When interstitial Te in Al2SiTe (I-42d) is calculated with r2SCAN+rVV10 with HSE06 band edges, the transition level above valence band (+2/0) is 0.45 eV, the transition level below conduction band (+2/0) is 1.13 eV, the transition level above valence band (0/-2) is 1.44 eV and the transition level below conduction band (0/-2) is 0.14 eV.
When a (100)-oriented GdNaO2 surface (I41/amd, #141) (top layer GdNaO2, then GdNaO2) is calculated with DFT (r2SCAN), the empty surface states below conduction bottom is 0.76 eV and the tensile surface stress averaged over directions is 1.5 N/m.
When the (10-1) surface of Li3Ba2TaN4 (C2/c) (ending in Ba over N) is calculated with DFT (r2SCAN), the surface energy is 0.63 J/m².
We ran hybrid DFT (HSE06) on a (011)-oriented Y7LaO12 surface (I212121, #24) (top layer YO3, then 2 Y, from the bulk band edges) and found that its electron affinity is 0.40 eV.
We ran DFT (r2SCAN) on a (011)-oriented Cr2Na2O7 surface (P-1, #2) (top layer a half-occupied layer of O, then O, Cr, a half-occupied layer of O and Na2CrO3, from the bulk band edges) and found that its electron affinity is 5.34 eV.
When Ni_Sn in NASICON-type RbSn2P3O12 (site 6c at 0 0 0.15) is calculated with r2SCAN with HSE06 band edges (remark: further charges may be stable), the unpaired electrons (charge 0) is 0.00 and the unpaired electrons (charge -2) is 2.
We ran DFT (r2SCAN) on Ba and Ho on each other's sites in BaHo2PdO5 (P4/mbm) (charge: 0) and found that its energy to exchange two nearby atoms is 3.04 eV.
We ran r2SCAN with HSE06 band edges on Va_K in AgK2Sb3O9 (Pn-3, #201) (remark: further charges may be stable) and found that its unpaired electrons (charge 0) is 1 and its unpaired electrons (charge -1) is 0.00.
When Sn in dilute solid solution in AuThSi (P-6m2, #187) is calculated with DFT (r2SCAN) (remark: it replaces Si), the heat of solution at saturation is 0.35 eV and the change of volume is 11.3 Å³ per solute atom.
When the H_i–Nb_Hf pair in monoclinic HfO2 is calculated with hybrid DFT (HSE06), the binding energy (positive if they attract) (Nb_Hf(+1) + H_i(+1) → Nb_Hf–H_i(+2)) is -0.15 eV, the binding energy (positive if they attract) (Nb_Hf(0) + H_i(+1) → Nb_Hf–H_i(+1)) is 0.08 eV, the binding energy (positive if they attract) (Nb_Hf(+1) + H_i(-1) → Nb_Hf–H_i(0)) is 0.87 eV, the binding energy (positive if they attract) (Nb_Hf(0) + H_i(-1) → Nb_Hf–H_i(-1)) is 0.36 eV and the binding energy (positive if they attract) (Nb_Hf(-1) + H_i(-1) → Nb_Hf–H_i(-2)) is -0.12 eV.
We ran hybrid DFT (HSE06) on a random alloy of Ba4GeAs3P (P-43n) and found that its computed band gap is 1.49 eV.
We ran r2SCAN with HSE06 band edges on Au_i in Au2O3 (Fdd2, #43) and found that its transition level above valence band (+2/+1) is 0.66 eV, its transition level below conduction band (+2/+1) is 1.85 eV, its transition level above valence band (+1/0) is 1.86 eV and its transition level below conduction band (+1/0) is 0.65 eV.
We ran hybrid DFT (HSE06) on In_Sn in Sn2BaO3 (C2/c, #15) (remark: further charges may be stable) and found that its transition level above valence band (0/-1) is 0.65 eV and its transition level below conduction band (0/-1) is 1.08 eV.
We ran r2SCAN+rVV10 on Hf2TiS6 (C2/m) and found that its layer thickness between outermost nuclei is 2.93 Å, its layer strain when freed is 0.0 %, its layer spacing in the crystal is 5.84 Å and its shortest contact between layers is 3.58 Å.
When Ru2LaP2 (I4/mmm, #139) is calculated with DFT (r2SCAN), the volume is 17.8 Å³ per atom.
When a (100)-oriented Ga2Zn3Mg surface (Immm, #71) (top layer Ga2Zn3Mg, then Ga2Zn3Mg) is calculated with DFT (r2SCAN), the work function is 4.43 eV.
When a (100)-oriented Zr3GeN surface (Cmcm, #63) (top layer Zr3GeN, then Zr3GeN) is calculated with DFT (r2SCAN), the outer atoms move out from slab middle (Ge) is 0.14 Å and the outer atoms move out from slab middle (N) is -0.30 Å.
When the (012) surface of BaC2O4 (P-1) (ending in 2 O over O, from the bulk band edges) is calculated with hybrid DFT (HSE06), the ionization potential is 7.38 eV.
We ran r2SCAN+rVV10 on C10H10O5Pb (P-1, #2) and found that its energy above hull is 117 meV/atom, its cohesive energy is 5.03 eV/atom, its density is 2.78 g/cm³ and its formation energy with spin-orbit coupling is -0.489 eV/atom.
We ran DFT (r2SCAN) on a (10-14)-oriented α-NaFeO2-type HfSrN2 surface (top layer N, then SrHf, from the bulk band edges) and found that its electron affinity is 2.29 eV.
We ran r2SCAN with HSE06 band edges on interstitial Ag in ZnInGaO4 (R3m) and found that its transition level above valence band (+3/+2) is 0.41 eV, its transition level below conduction band (+3/+2) is 2.60 eV, its transition level above valence band (+2/+1) is 0.90 eV, its transition level below conduction band (+2/+1) is 2.11 eV and its transition level below conduction band (+1/0) is 0.03 eV.
We ran r2SCAN+rVV10 with HSE06 band edges on In_Cd in Cd7MgTe8 (F-43m, #216) (site 4b at 0.5 0.5 0.5) and found that its transition level above valence band (+1/0) is 1.74 eV and its transition level below conduction band (+1/0) is 0.02 eV.
When the vanadium self-interstitial in VAlO4 (C2/m, #12) is calculated with hybrid DFT (HSE06) (remark: further charges may be stable), the transition level above valence band (+1/0) is 2.90 eV and the transition level below conduction band (+1/0) is 0.97 eV.
We ran r2SCAN with HSE06 band edges on V vacancy in LiVO2(TeO3) (P212121) and found that its zero phonon line (electron capture at charge -2) is 2.31 eV, its relaxation energy (electron capture at charge -2) is 1.43 eV, its mean phonon energy (electron capture at charge -2) is 49 meV, its lower bound on the Huang Rhys factor (electron capture at charge -2) is 29.0, its classical barrier to nonradiative capture (electron capture at charge -2) is 0.14 eV and its emission peak if radiative (electron capture at charge -2) is 0.88 eV.
When B migration by the vacancy mechanism in SiC (3C, on C's site, paired with a vacancy of C, charge +1) is calculated with DFT (r2SCAN) (remark: this method missed its lab check), the migration barrier (in all three dimensions) is 5.63 eV.
When P_Se in AuCuSe4 (P21/m, #11) (site 2e at 0.57 0.25 0.63) is calculated with r2SCAN with HSE06 band edges, the unpaired electrons (charge +1) is 0.00, the unpaired electrons (charge 0) is 1 and the unpaired electrons (charge -1) is 0.00.
We ran r2SCAN with HSE06 band edges on C_O in β-Mg2P2O7 (site 2c at 0 0 0.5) and found that its unpaired electrons (charge +2) is 0.00, its unpaired electrons (charge +1) is 1, its unpaired electrons (charge 0) is 0.00, its unpaired electrons (charge -1) is 1 and its unpaired electrons (charge -2) is 0.00.
When Cu2MgLa2 (P4/mbm, #127) is calculated with DFT (r2SCAN), the volume is 24.7 Å³ per atom. In experiments on it, the volume is 24.86 Å³/atom (diffraction).
When S_i in CdHgS2 (Pna21, #33) (in the growth that favours it most) is calculated with r2SCAN+rVV10 with HSE06 band edges, the formation energy with Fermi level at valence band top (charge +4) is 0.41 eV, the formation energy with Fermi level at valence band top (charge +3) is 0.45 eV, the formation energy with Fermi level at valence band top (charge +2) is 0.27 eV, the formation energy with Fermi level at valence band top (charge +1) is 0.69 eV, the formation energy with Fermi level at valence band top (charge 0) is 1.26 eV and the formation energy with Fermi level at valence band top (charge -1) is 3.57 eV.
When H_i in ZnLa2BaS5 (I4/mcm, #140) (in the growth that favours it most) is calculated with r2SCAN with HSE06 band edges, the formation energy with Fermi level in mid gap is 1.11 eV.
When neutral Va_Cu in 2H AlCu3 martensite (site 2a at 0.25 0.25 0.17, Cu-rich) is calculated with DFT (r2SCAN), the formation energy is 1.08 eV.
We ran r2SCAN+rVV10 with HSE06 band edges on O_P in CuPt-ordered In2AsP (in the growth that favours it most) and found that its formation energy with Fermi level at valence band top (charge +1) is 1.15 eV, its formation energy with Fermi level at valence band top (charge 0) is 1.94 eV and its formation energy with Fermi level at valence band top (charge -1) is 2.98 eV.